First-principles data

formula; symmetry; system; observed; method; result
trigonal RbFeTiO4; P321, no. 150; -; -; r2SCAN+U; mass density 3.26 g cm⁻³
orthorhombic NaCaCo2F7; Imma, no. 74; -; -; r2SCAN+U; calculated Eg (direct) 3.66 eV
rhombohedral CsP2; R-3m, no. 166; -; -; DFT (r2SCAN); heat of formation -0.5 eV atom⁻¹
rhombohedral V2Rh3Ir3; R-3m, no. 166; -; -; DFT (r2SCAN); calculated energy band gap 0.0 eV
NbMn2B4; Immm; -; -; DFT (r2SCAN); net spin moment 0.7 μB per atom
rhombohedral Li2TcO3; R-3c, no. 167; -; -; DFT (r2SCAN); net spin moment 0.0 μB per atom
tetragonal Mn2Fe2Cu; P4/nmm, no. 129; -; -; DFT (r2SCAN); calculated energy band gap 0.0 eV
tetragonal LiSc3Al2; P4/nmm, no. 129; -; -; DFT (r2SCAN); "shear modulus μ 44 GPa; Young's modulus 108 GPa"
spinel mercury chromite; -; -; ordered moment = 1.74 μB (for Cr, assuming a single magnetic phase, at a low temperature, by neutron diffraction, on a polycrystal); r2SCAN+U; "site magnetic moment (max.) 2.50 μB; magnetization 0.85 T; lowest energy among non-FM spin configurations, referenced to FM 3 meV per magnetic atom"
orthorhombic BaSb2O4; C222_1, no. 20; -; -; r2SCAN+rVV10; heat of formation -2.0 eV atom⁻¹
hexagonal barium metaantimonate (BaSb2O6); P6_3/mcm, no. 193; -; -; DFT (r2SCAN); "mass density 5.57 g cm⁻³; energy above the convex hull of competing phases -157 meV atom⁻¹; cohesive energy (E_coh) 4.76 eV atom⁻¹"
orthorhombic titanium disilicide (TiSi2); Pnma, no. 62; -; -; DFT (PBE); net spin moment 0.0 μB per atom
monoclinic lithium zinc orthogermanate (Li2ZnGeO4); Pc, no. 7; -; -; DFT (r2SCAN); optical dielectric constant calculated with r2SCAN 3.09
cubic Cu4VSCl6; F-43m, no. 216; -; -; r2SCAN+U; "mass density 3.29 g cm⁻³; energy above the convex hull of competing phases 19 meV atom⁻¹; D(EF) 0.23 per eV per atom"
monoclinic U2Si; C2/m, no. 12; temperature: 1200; -; PET-OMat; mean αL (300–1200 K) from uMLIP molecular dynamics 5.9 ppm/K
monoclinic Ta7V2O9; P2/m, no. 10; -; -; DFT (PBE); volume per atom 12 Å³/atom